First-principles data

Formula; Symmetry; Case; Method; Remark; Result; measured
Ba4MgTe5; #166; -; mBEEF; -; electron effective mass 0.44 m0; -
ordered Ba0.5Sr0.5AgSb0.25As0.75; #8; -; HSE06 hybrid DFT; -; mixing energy relative to BaSrAg2Sb2 and BaSrAg2As2 in the P-3m1 structure 8.775 meV/atom; -
GaGeTe; #12; -; r2SCAN+rVV10; -; volume per atom 28 Å^3/atom; -
ZnHgSe2; Cm; -; r2SCAN meta-GGA; -; "mass density 6.803 g cm⁻³; ⟨d_NN⟩ 2.508 Å; lattice parameter a 13.84 Å; b lattice parameter 4.158 Å; unit-cell edge length c 7.290 Å; β (conventional cell) 99.51 deg"; -
K4CuP2S8; #2; -; DFT (PBEsol); without LO-TO splitting; highest Γ-point phonon frequency 581 cm-1; -
KBiS2; #160; at 3 GPa; r2SCAN meta-GGA; -; volume per atom 26 Å^3/atom; KBiS2 (R-3m) at ambient pressure: volume 27.18 Å³/atom (293 K, diffraction)
BaPtGa3; #107; -; DFT-LDA; -; near-Fermi-level density of states (DOS, window half-width ≈ 0.2 eV) 0.486 states/eV per atom; -
CaBe2P2; #164; on the lattice of SrBe2P2; BEEF-vdW; -; calculated smallest direct gap 1.318 eV; -
AgAl2O3I; #8; -; HSE06 hybrid DFT; doubtful; calculated band-gap energy 0.3 eV; -
rutile PbO2; -; +0.75% uniaxial strain along [100]; MACE-MPA-0 (machine-learned potential); -; frequency of the lowest Γ-point optical mode (negative values denote imaginary frequencies) 69.41 cm-1; -
Cs2MoO2S2; #15; -2.4% biaxial strain in the (001) plane; B1WC; -; calculated band-gap energy 3.2 eV; -
NbNiCuAl; #216; -; HSE06 hybrid DFT; -; "near-Fermi-level density of states (DOS, window half-width ≈ 0.2 eV) 0.368 states/eV per atom; average Fermi velocity 5.757 10⁵ m/s"; -
AuCu; P213; -; r2SCAN meta-GGA; -; "mass density 14.49 g cm⁻³; ⟨d_NN⟩ 2.632 Å; lattice parameter a 4.924 Å; mean distance d_avg of the 7 nearest atoms from the Cu site 2.636 Å"; AuCu (tetra-auricupride, P4/mmm): density 15.03 g/cm³
ReRh2; #63; -; DFT (PBEsol); -; near-Fermi-level density of states (DOS, window half-width ≈ 0.2 eV) 0.629 states/eV per atom; -
AgAlS2; #115; -; DFT (PBEsol); -; maximum zone-centre phonon frequency ω_max of the modelled cell 456.3 cm-1; -
LiCuAl2O4; #166; 1 + 1 superlattice; AM05; -; electron effective mass 0.52 m0; -
La2Pt2Hg; #71; on the lattice of La2Pt2Zn; SevenNet-0 (machine-learned potential); doubtful: it relaxed to a cell whose proportions differ from the given one's by over 8%; frequency of the lowest Γ-point optical mode (negative values denote imaginary frequencies) 28.79 cm-1; -
Ni10SnSi; C2/m; -; HSE06 hybrid DFT; doubtful: the cell isn't fully relaxed; calculated band-gap energy 0.0 eV; -
Sc3Hf2ZrNi6; C2/m; -; PET-OMat-S (machine-learned potential); -; bulk modulus B_0 124 GPa; -
half-Heusler NbRuSb; #216; -3.6% biaxial strain in the (001) plane, other dimensions held; r2SCAN meta-GGA; -; calculated smallest direct gap 1.617 eV; -
TaPd2Al; #123; +2% biaxial strain in the (001) plane; r2SCAN meta-GGA; without LO-TO splitting; highest Γ-point phonon frequency 290 cm-1; -
KSnAs; #160; -; DFT-LDA; -; directional harmonic mean hole mass ⟨1/m_h*⟩⁻¹ 0.279 m0; -
BaMgAu2In2; #164; -; AM05; -; near-Fermi-level density of states (DOS, window half-width ≈ 0.2 eV) 0.466 states/eV per atom; -
BaPb3S4; #65; -0.8% uniaxial strain along [010]; r2SCAN meta-GGA; -; frequency of the lowest Γ-point optical mode (negative values denote imaginary frequencies) -68.80 cm-1; -
ordered Mg0.2Cd0.8S0.2Se0.8; #44; -; DFT (PBEsol); -; electron effective mass 0.09 m0; -
Pb2Sn2SeSTe2; P2/m; -; HSE12; -; calculated band-gap energy 0.3 eV; -
RbSrH2F; #123; -; DFT (PBEsol); -; "frequency of the lowest Γ-point optical mode (negative values denote imaginary frequencies) -42.69 cm-1; ⟨ε_∞⟩ 2.794; long-wavelength refractive index n_∞ averaged over polarisation directions 1.672; birefringence n_∥ − n_⊥ relative to the optic axis -0.044"; -
In2Ni2Te; #187; -; DFT-LDA; -; ΔE_f 0.0 eV atom⁻¹; -
CaMgRh2O2; #69; -; DFT (PBEsol); without LO-TO splitting; highest Γ-point phonon frequency 737 cm-1; -
AgSb2F12; #2; -; PET-MAD-S 1.6 (machine-learned potential); doubtful: it includes the strain energy of another functional's geometry; ΔE_f -2.2 eV atom⁻¹; -
ordered Hf0.5Zr0.5CrMo; #44; -; r2SCAN meta-GGA; -; volume per atom 16 Å^3/atom; -
TlAg2InCl6; #148; -; DD-RSH-CAM; -; calculated band-gap energy 5.5 eV; -